Simulation summary

[r2SCAN+U] SrO2 (strontium peroxide) (I4/mmm, No. 139): net spin moment = 0.00 μ_B/atom
[r2SCAN+rVV10] Ni3Ti2As4 (P2_1/m, No. 11): net spin moment = 0.00 μ_B/atom
[HSE06+D3] Cd2GeTe4 (I-4, No. 82): calculated minimum direct band gap = 1.34 eV, calculated Eg (with SOC) = 1.05 eV, ρ = 6.15 g/cm^3, formation energy ΔEcp relative to the most competing phases = 7 meV atom⁻¹
[r2SCAN+rVV10] CeScCdH7 (C2/m) (remark: the magnetic order is undecided): maximum local magnetic moment = 0.79 μB, net magnetization = 0.10 T, modulus of the electron spin polarization P(EF) = 59 %, E(lowest non-FM order) − E(FM) = 1 meV per magnetic atom
[r2SCAN+U] V2ZnCuO6 (C2, No. 5) (remark: the magnetic order is undecided): maximum local magnetic moment = 0.81 μB, net magnetization = 0.11 T
[DFT (r2SCAN)] Co8Si (I4/mmm, No. 139): formation energy per atom = -0.05 eV/atom
[DFT (r2SCAN)] VMg8O9 (I4/mmm, No. 139): shear modulus G = 132 GPa, elastic modulus = 314 GPa
[DFT (r2SCAN)] CaCO3 (calcium carbonate) (P-1, No. 2): V/N = 12.0 Å³ per atom; vs experimental value: volume = 12.03 Å³/atom (295 K, diffraction)
[r2SCAN+rVV10] Ca2Bi2P3O12Cl (P1, No. 1): V_avg (vs. Li, lower cutoff 1.5 V) = 2.68 V, Li storage capacity down to 1.5 V = 196 mAh/g, relative volume change upon reaction with lithium down to 1.5 V = 17 %, fraction of the capacity that full reduction of Bi could account for = 100 %
[DFT (r2SCAN)] zinc-blende nickel mononitride: formation energy per atom = 0.39 eV/atom
[DFT (r2SCAN)] rock-salt silver fluoride: net spin moment = 0.00 μ_B/atom
[r2SCAN+U] Li2Mn2F7 (P-1) (remark: the magnetic order is undecided): maximum local magnetic moment = 4.13 μB, net magnetization = 0.76 T, E(lowest non-FM order) − E(FM) = 0.0 meV per magnetic atom
[r2SCAN+rVV10] VCu3S3 (R3c, No. 161): formation energy per atom = -0.57 eV/atom
[r2SCAN+rVV10] InBe2AgTe4 (I-4, No. 82): V/N = 27.2 Å³ per atom
[DFT (r2SCAN)] Fe3Pt4Cu (P4/mmm), (112) surface: specific surface energy = 1.83 J/m^2
[DFT (r2SCAN)] GaMn4V2Ti (I4/mmm, No. 139): ρ = 6.88 g/cm^3, formation energy ΔEcp relative to the most competing phases = 22 meV atom⁻¹, E_coh = 3.96 eV/atom, DOS at EF = 0.30 per eV per atom
[DFT (PBEsol)] FeNb2C (P6_3/mmc, No. 194): shear modulus G = 75 GPa, elastic modulus = 200 GPa
[DFT (r2SCAN)] Sn3AlMn8Nb3Ta (Pm-3m, No. 221): shear modulus G = 52 GPa, elastic modulus = 136 GPa
[r2SCAN+U+rVV10] Pd2NiO5 (P-1, No. 2): maximum local magnetic moment = 1.64 μB, net magnetization = 0.00 T, E(lowest non-FM order) − E(FM) = -6 meV per magnetic atom
[DFT (r2SCAN)] Li3WO4(OH) (P-1): incompressibility = 65 GPa
[DFT (r2SCAN)] PtHf3C2 (Cmcm, No. 63): formation energy per atom = -1.03 eV/atom
[hybrid DFT (HSE06)] BaTlF5 (P2_12_12_1, No. 19): calculated minimum direct band gap = 4.39 eV
[r2SCAN+rVV10] TaGa2Se5 (P1, No. 1): formation energy per atom = -0.76 eV/atom
[DFT (r2SCAN)] LaB2 (P6/mmm): net spin moment = 0.00 μ_B/atom
[r2SCAN+U] Ni2TiO4 (nickel orthotitanate) (Cmmm, No. 65): formation energy per atom = -2.03 eV/atom
[DFT (r2SCAN)] MoMg3N4 (P1, No. 1): incompressibility = 157 GPa
[DFT (r2SCAN)] Nb3N4 (P6_3/m, No. 176): ρ = 6.97 g/cm^3, formation energy ΔEcp relative to the most competing phases = 49 meV atom⁻¹, E_coh = 6.66 eV/atom, DOS at EF = 0.18 per eV per atom
[DFT (r2SCAN)] MoN2 (molybdenum dinitride) (P-6m2, No. 187), (10-13)-oriented surface (remark: may be polar): specific surface energy = 2.40 J/m^2
[diffusion Monte Carlo on cohesion (with LDA's fixed nodes)] MgZrB2O6 (R-3, No. 148): DMC cohesive energy = 6.74 eV/atom
[r2SCAN+rVV10] SrBa2SiO (Pnma, No. 62): net spin moment = 0.00 μ_B/atom
[r2SCAN+rVV10] ZrYAsS5 (P-1, No. 2): ρ = 3.58 g/cm^3, formation energy ΔEcp relative to the most competing phases = 127 meV atom⁻¹, E_coh = 4.98 eV/atom
[DFT (r2SCAN)] LiZr6TiB16 (P6/mmm): shear modulus G = 223 GPa, elastic modulus = 504 GPa